Calculated properties

SnS2Cl2 in P21/c
functional: HSE06+D3
volume per atom: 23.3 A^3/atom

pyrochlore yttrium dititanate
functional: r²SCAN
formation enthalpy: -3.65 eV/atom
experimental value: formation enthalpy -3870 kJ/mol (powder, 298.15 K, oxide melt solution calorimetry)

CaMgGa in P-62m
functional: r²SCAN
volume per atom: 24.1 A^3/atom

tetragonal yttrium oxychloride in No. 129
functional: r²SCAN
D_calc: 4.59 g/cm^3
E_hull (compound itself excluded from the hull): 19 meV atom⁻¹
atomisation energy per atom: 6.16 eV/atom

hexagonal Sc4C2PI in No. 194
functional: r2SCAN+rVV10
formation enthalpy: -1.06 eV/atom

tetragonal ThNiSbN in No. 129
functional: r²SCAN
magnetic moment per atom: 0.00 μ_B/atom

tetragonal ScCu2(112) surface in No. 139
functional: r²SCAN
surface energy σ: 1.54 J m-2

cubic LiPtInGa in No. 216
functional: r²SCAN
D_calc: 10.02 g/cm^3
E_hull (compound itself excluded from the hull): 67 meV atom⁻¹
atomisation energy per atom: 3.71 eV/atom
density of states at the Fermi level: 0.22 per eV per atom

BaCu4S3 in Cmcm
functional: r²SCAN
formation enthalpy: -0.75 eV/atom

UPt in Cmcm
functional: r²SCAN
magnetic moment per atom: 0.00 μ_B/atom
experimental value: saturation moment per atom 0.113 μB (CrB type)

PbHfO3 in Pbam
functional: PBEsol
formation enthalpy: -2.57 eV/atom

Li-doped (10^15.87 cm⁻³) ZnSe alloyed with 15% ZnTe and grown at 1000 °C with an anion share of 0.9
functional: VASP (PBEsol with hybrid band edges)
acceptor ionization energy EA: 0.0764 eV